First-principles data

fcc platinum, uniaxial [110] strain of -0.8% | PW91 | calculated band-gap energy: 0.0 eV [expt.: unstrained Pt (Fm-3m): band gap 0 eV (a metal, no gap)]
beta-lithium aluminide, ε = +3% along [111], all other strain components zero | DFT (PBEsol) | calculated band-gap energy: 0.0 eV [expt.: unstrained LiAl (NaTl type, Fd-3m): band gap 0 eV (metallic, no gap)]
zincite (zinc monoxide), ε_biax = -1.5% in the (0001) plane, all other strains zero | HSE06@PBE | calculated band-gap energy: 2.6 eV [expt.: unstrained ZnO (wurtzite, P63mc): band gap 3.37 eV]
w-BN (P63mc) | GW (G0W0@PBE) | calculated band-gap energy: 6.7 eV [expt.: BN (hexagonal (α-BN), P63/mmc): band gap 6.0 eV (approximate)]
alpha-alane (aluminum trihydride) | DFT-LDA | calculated band-gap energy: 2.2 eV [expt.: optical gap 3.72 eV (powder, UV-vis diffuse reflectance absorption edge)]
InAl3P4 (R3m), on the lattice of InAl3As4 | DFT-LDA | calculated band-gap energy: 1.3 eV
MgZn2O3 (I-4m2, no. 119), uniaxial [001] strain of +1.5% | B3LYP | calculated band-gap energy: 3.6 eV [expt.: MgZn2O3 (alloy, P63mc): band gap 3.99 eV (film, optical transmission)]
MgSc (Pm-3m, no. 221), fixed MgAg cell | DFT (PBE) | calculated band-gap energy: 0.0 eV
WC-type niobium(III) nitride, under 1.5 GPa | DFT (PBEsol) | calculated band-gap energy: 0.0 eV [expt.: NbN (Fm-3m) at ambient pressure: band gap 0 eV (a metal, no gap)]
β-MoB2 (R-3m), +1.5% biaxial strain in the (0001) plane | DFT (r2SCAN) | calculated band-gap energy: 0.0 eV [expt.: unstrained MoB2 (phase not stated): band gap 0 eV (a metal, no gap)]
AgNCO (R3m) | DFT (PBE) | calculated band-gap energy: 1.8 eV
rock-salt magnesium selenide (Fm-3m, no. 225) | GW (G0W0@PBE) | calculated band-gap energy: 2.9 eV [expt.: MgSe (zincblende, F-43m): band gap 4.0 eV]
BeZnS2 (P-4m2, no. 115) | SCAN | calculated band-gap energy: 3.5 eV
ordered AlP0.5Sb0.5 (P3m1, no. 156), ε_biax = -4.5% in the (0001) plane, all other strains zero | hybrid DFT (HSE06) | calculated band-gap energy: 0.6 eV
InAl2N3 (P3m1, no. 156) | GW (G0W0@PBE) | calculated band-gap energy: 2.3 eV
RuAlN2 (P-4m2, no. 115) | DFT-LDA | calculated band-gap energy: 0.0 eV
delafossite copper indium oxide (R-3m, no. 166) | BLYP (remark: doubtful: the gap is so narrow that the bands may be crossed or inverted) | calculated band-gap energy: 0.1 eV
wurtzite aluminium nitride (P6_3mc, no. 186), under 20 GPa | GW (G0W0@PBE) | calculated band-gap energy: 6.6 eV [expt.: AlN (2H, P63mc) at ambient pressure: band gap 6.2 eV (direct)]
ordered Sc0.5Al0.5N (P4/mmm, no. 123), ε = -1.5% along [110], all other strain components zero | DFT (PBEsol) | calculated band-gap energy: 0.5 eV
InAl2P2As (I-4m2, no. 119) | GW (G0W0@PBE) | calculated band-gap energy: 2.1 eV
ordered Si0.5Ge0.5 (P-6m2, no. 187), +3.6% equibiaxial strain in (0001) | PBE0 (remark: doubtful: the step to a band edge, which was taken from another method's bands, may not hold here) | calculated band-gap energy: 1.1 eV [expt.: Si0.5Ge0.5 (alloy, amorphous): optical gap 1.43 eV (film, hydrogenated a-Si,Ge:H, about 50 at.% Ge, magnetron sputtered, Tauc plot)]
MgGeN2 (magnesium germanium nitride) (R3m, no. 160), -1.5% equibiaxial strain in (0001) | DFT (PBE) | calculated band-gap energy: 0.2 eV [expt.: MgGeN2 (Pna21): band gap 4.28 eV (film, optical transmittance)]
rock-salt SrO (Fm-3m), -3% biaxial strain in the (001) plane, other dimensions held | HSE06@PBE | calculated band-gap energy: 4.9 eV [expt.: unstrained SrO (Fm-3m): band gap 5.7 eV]
spinel zinc indate (Fd-3m, no. 227) | HSE06@PBE | calculated band-gap energy: 2.9 eV
zinc-blende ZnTe, +1% equibiaxial strain in (001) | PBE0 | calculated band-gap energy: 2.8 eV [expt.: unstrained ZnTe (F-43m): band gap 2.3 eV (300 K)]
TiSiC2 (P-4m2, no. 115), -2.4% equibiaxial strain in (110) | DFT-LDA | calculated band-gap energy: 0.4 eV
ordered Mg0.5Zn0.5S0.5Se0.5 (Pmm2, no. 25), ε_biax = +2.4% in the (010) plane, all other strains zero | DFT (PBE) | calculated band-gap energy: 1.8 eV
φ-AgIn2 (I4/mcm) | WC+SOC | calculated band-gap energy: 0.0 eV [expt.: band gap 0 eV (C16, a metal, no gap)]
ordered HgSe0.5Te0.5 (R3m, no. 160), fixed Cd2SeTe cell | DFT (PBEsol) | calculated band-gap energy: 0.0 eV
rutile-type silicon(IV) oxide | GW (G0W0@PBE) | calculated band-gap energy: 8.2 eV [expt.: optical gap 8.75 eV (single crystal, 290 K, optical absorption threshold)]
BAlN2 (R-3m, no. 166) | DFT (PBEsol) | calculated band-gap energy: 2.7 eV
otavite (cadmium(II) carbonate) (R-3c, no. 167), under 12 GPa | PBE0@PBE | calculated band-gap energy: 6.0 eV